First-principles data

## Sn3SSe5, Bi at the Se position (Bi_Se) (site 3 of 5) in a sheet, site fraction 1/15
hybrid DFT (HSE06) results
remark: doubtful
valence band maximum below the vacuum level: 5.35 eV

## Ru3PtO8 [Cmmm]
DFT (LDA) results
remark: doubtful: it includes the strain energy of another functional's geometry
enthalpy of formation: -1.29 eV per atom

## marcasite FeTe2 [Pnnm], (001) surface, 5.8 Å film
DFT (PBEsol) results
remark: doubtful
work function Φ: 4.70 eV

## ordered W0.75Mo0.25Si2 [Cmmm]
PET-MAD-S 1.6 (machine-learned potential) results
enthalpy of formation: -0.35 eV per atom

## TaNbP2 [Pc]
PET-OMAD-S (machine-learned potential) results
wavenumber of the lowest-lying optical phonon at the Brillouin zone centre (negative if imaginary): 122.1 cm-1

## ordered Hf0.5Ti0.5S2 [P-3m1]
PBE+D3(BJ) results
calculated electronic gap between occupied and empty levels: 0.129 eV

## AlBN2 [Pm], O at the N position (O_N) (4-fold site), site fraction 1/16
SevenNet-l3i5 (machine-learned potential) results
remark: doubtful
ΔE_sub: -2.49 eV

## ordered Ba0.5Sr0.5O [P4/mmm]
PW91 results
average electron effective mass: 0.52 m_e

## NbCo2Ni [P4/mmm]
DFT (PBEsol) results
bulk modulus B_0: 250 GPa

## GaAlNAs [P3m1]
DFT (LDA) results
density of states within about 0.4 eV of the Fermi energy: 0.150 states/eV per atom

## B1 TiC
r2SCAN+rVV10 results
density of states within about 0.4 eV of the Fermi energy: 0.135 states/eV per atom
Hill shear modulus: 196.3 GPa
VRH Young's modulus: 473.1 GPa
elastic stiffness c11: 539.0 GPa
elastic stiffness c12: 131.2 GPa
elastic stiffness c44: 191.4 GPa
experiment: shear modulus 187 GPa (single-crystal shear modulus on the glide plane), Young's modulus 450 GPa, C11 500 GPa, C12 110 GPa (single crystal), C44 175 GPa (cubic, single crystal, 298 K)

## (001) MnZnTe2 surface [Pnnm], d_slab = 8.3 Å
DFT (LDA) results
magnetic moment: 1.09 μB per atom

## (100) FeCoNi surface [I4mm], d_slab = 6.1 Å
DFT (r2SCAN) results
density of states within about 0.2 eV of the Fermi energy: 0.774 states/eV per atom
spin polarization near the Fermi level: -64.69 %
maximum local spin moment: 3.086 Bohr magnetons

## In3GaAlSb5 [R3m], neutral Ga-on-Sb antisite (site 4 of 5), 40-atom cell
PBE+D3(BJ) results
remark: doubtful: the moment doesn't fit the electron count, so bands are partly filled on this k-mesh
total spin moment per cell: 0.747 Bohr magnetons
maximum local spin moment: 0.153 Bohr magnetons

## InAlS3 [R3c], (11-20) surface, 12.7 Å film
DFT (PBEsol) results
valence band maximum below the vacuum level: 6.39 eV

## InGa2As3 [Imm2], (010) surface, 12.5 Å film
WC results
calculated E_g^dir: 0.717 eV